First-principles data

HPbSI (C2/m) was studied in rVV10, where its atomic volume equals 26.6 Å³ per atom.
CoTi2 (I4/mmm) (at 8 GPa) was studied in OFR2, where its atomic volume equals 13.3 Å³ per atom. Experiment gives CoTi2 (Fd-3m) at ambient pressure a volume of 12.70 Å³/atom (diffraction).
Within r²SCAN, ZnHgCd2S4 (R3m) is found to have an atomic volume of 24.0 Å³ per atom.
Within HSE, Cd3Ca2Se4Te (Cm) (uniaxially strained by +0.75% along [100]) is found to have an atomic volume of 25.6 Å³ per atom.
MoRh6Sn (P4/mmm) was studied in LDA, where its atomic volume equals 14.1 Å³ per atom.
Within PBEsol+D3, AlLaS2 (Pmn2_1) is found to have an atomic volume of 20.4 Å³ per atom.
Within r²SCAN+D3(BJ)-ATM, NH4Br (ammonium bromide) (Imm2) is found to have an atomic volume of 13.0 Å³ per atom. In experiments on NH4Br (P-43m), the volume is 10.67 Å³/atom (diffraction).
Within GGA-PBEsol, Bi3Zn3MgCs (Pmm2) is found to have an atomic volume of 29.6 Å³ per atom.